Calculated properties

niobium metal, (110) facet, 9.4 Å thick layer; r2SCAN; E_vac − EF 4.6 eV [expt.: work function = 4.33 eV ((110) face, photoelectric)]
sodium hydrogen fluoride (No. 140), Ca(Na), on 1 of 8 sublattice sites; SCAN (remark: doubtful: it includes the strain energy of another functional's geometry); substitution energy 1.2 eV
Sc4InN5 (No. 139); PET-OMat-S+D3(BJ) (machine-learned potential); G_VRH 138.6 GPa; aggregate Young's modulus Y (VRH) 336.5 GPa; C11 401.7 GPa; C12 84.63 GPa; C13 110.2 GPa; C33 350.8 GPa
germanium, (110) facet, H-terminated 4.0 Å slab; PBEsol; EA 3.1 eV
WMoAl10 (No. 149), Ge(Al) (site 5 of 5), on 1 of 40 sublattice sites; PBE; substitution energy 0.6 eV
CrMo5Si2 (P-4m2); MACE-MPA-0 (machine-learned potential); polycrystalline transverse sound velocity 3.705 km s⁻¹; ΘD (elastic) 505.6 K
CuAu-ordered AlGaN2 (P-4m2); r2SCAN; mean electronic dielectric constant ε∞ 4.806 [expt.: Al0.5Ga0.5N (alloy, P63mc): electronic permittivity = 4.4 (film, in the basal plane, infrared ellipsometry)]
aluminium, (111) facet, 7.0 Å thick layer; PBE; E_vac − EF 3.9 eV [expt.: work function = 4.3 eV (single crystal, (111) face)]